Computed values

MACE-MPA-0 (machine-learned potential) run on rhombohedral gold indium oxide (AuInO2) in R-3m finished: minimum optical phonon frequency ω_min at the Γ point (imaginary modes negative) = 84.87 cm⁻¹
GGA-PBE run on CdCl2, sheet finished: conduction band minimum below the vacuum level = 4.15 eV
PBE+U run on rhombohedral copper chromium manganese oxide (Cu4CrMn3O8) in R-3m finished: cell volume per atom = 12.0 Å³ per atom
GGA-PBE run on trigonal LN, +2% uniaxial strain along [11-20] finished: m_e* = 1.15 m₀
PW91 run on zircon-type ZrSiO4, +3% biaxial strain in the (100) plane finished: orientationally averaged effective hole mass (harmonic average) = 2.442 m₀
MACE-MPA-0 (machine-learned potential) run on hexagonal intermetallic NiCoSn2 in P6/mmm finished: elastic constant C44 = 58.26 GPa
r²SCAN run on monoclinic ZrTi3Ge4Si4 in C2 finished: DOS near E_F (about ±0.4 eV) = 0.341 states/eV per atom
DFT-LDA run on GeSi3O8 in P3, +1.6% uniaxial strain along [0001] finished: calculated electronic band gap = 4.76 eV
GGA-PBE run on orthorhombic PbGeSTe in Pmmn, on the lattice of PbSnSTe finished: average distance from each atom to its closest neighbor = 2.892 angstrom, average of the 6 shortest interatomic distances from the Ge site = 3.039 angstrom
r²SCAN run on copper tin oxide (CuSnO2), 2D sheet, +1.5% biaxial strain in its plane (remark: doubtful) finished: vacuum work function = 5.21 eV
GGA-PBEsol run on rhombohedral GaB4N3P2 in R3m, +3% biaxial strain in the (0001) plane, other dimensions held finished: E(ε) − E(0) = 24.09 meV/atom, average in-plane normal stress (+ tensile, − compressive) = 13.22 GPa
GGA-PBEsol run on tetragonal intermetallic Ru7Co in P4/mmm, +1.6% uniaxial strain along [001], other dimensions held finished: average distance from each atom to its closest neighbor = 2.617 angstrom, shortest center-to-vertex distance in the Ru coordination polyhedron = 2.596 angstrom, d_max from Ru to its first coordination shell = 2.681 angstrom
r²SCAN run on trigonal HfSSe in P3m1, at 0.5 GPa finished: calculated electronic band gap = 0.83 eV
SevenNet-0 (machine-learned potential) run on tetragonal lead ruthenium titanium oxide (Pb2RuTiO6) in I4/m finished: cell volume per atom = 12.5 Å³ per atom
GGA-PBE run on pre-perovskite PTO in I4/m, -2.25% biaxial strain in the (110) plane finished: cell volume per atom = 14.9 Å³ per atom; vs experiment: unstrained PbTiO3 (I4/m): volume = 14.65 Å³/atom (293 K, diffraction)
r²SCAN run on monoclinic tantalum niobium carbide (TaNbC2) in C2/m, -0.8% uniaxial strain along [001] finished: cell volume per atom = 11.2 Å³ per atom
LAK run on wolframite-type GaTaO4 in P2/c finished: m_e* = 0.95 m₀
MACE-MPA-0 (machine-learned potential) run on tetragonal ruthenium platinum vanadium silicide (Ru3PtVSi5) in P4mm finished: cell volume per atom = 12.9 Å³ per atom
LAK run on half-Heusler TiCoSb in F-43m finished: calculated electronic band gap = 1.25 eV
GGA-PBEsol run on rhombohedral intermetallic Ta3Nb3Sn2 in R32 finished: cell volume per atom = 18.2 Å³ per atom
revPBE run on hexagonal diamond tin in P6_3/mmc finished: cell volume per atom = 37.5 Å³ per atom; vs experiment: Sn (I41/amd): volume = 27.05 Å³/atom (diffraction)
DFT-LDA run on CoRuGeSi in Pmn21, on the lattice of CoNiGeSi finished: DOS near E_F (about ±0.2 eV) = 0.733 states/eV per atom
MACE-MPA-0+D3(BJ) (machine-learned potential) run on Mg2GaAl3O8 in Cm, +2.4% uniaxial strain along [010] finished: E(ε) − E(0) = 2.306 meV/atom, applied uniaxial stress (σ > 0 for tension) = 3.007 GPa
GGA-PBE run on orthorhombic vanadium niobium tantalum sulfide (VNb2TaS8) in Cmmm finished: enthalpy of formation = -0.85 eV per atom